Calculated properties

Within r²SCAN, NaCuC2 (P4/mmm) (-2% biaxial strain in the (110) plane) is found to have a lattice parameter a of 3.702 angstrom, a lattice constant c of 4.815 angstrom, a crystal density of 2.783 g cm⁻³, a mean nearest-neighbour (NN) spacing of 1.729 angstrom, a min. C–1NN distance of 1.236 angstrom and a longest C–neighbour distance in the first coordination sphere of 1.236 angstrom. In the lab, unstrained NaCuC2 (P4/mmm) shows a = 3.766 Å (X-ray powder diffraction).